DFT results

DFT-r2SCAN predicts that YNi2B2C (I4/mmm) has a DOS within ~0.4 eV of EF of 0.415 states/eV per atom.
DFT-PBEsol predicts that hexagonal Gd2O3 (P-3m1, no. 164) has a volume per atom of 13.9 Å³/atom. When Gd2O3 (Ia-3) is measured, the volume is 15.80 Å³/atom (293 K, diffraction).
RS-DDH+SOC gives ordered Hf0.5Zr0.5O2 (P2_1, no. 4) (2/2 superlattice) a theoretical E_gap of 5.64 eV.
TPSS gives Pt2TaMg (P4/mmm, no. 123) a heat of formation of -0.72 eV atom⁻¹.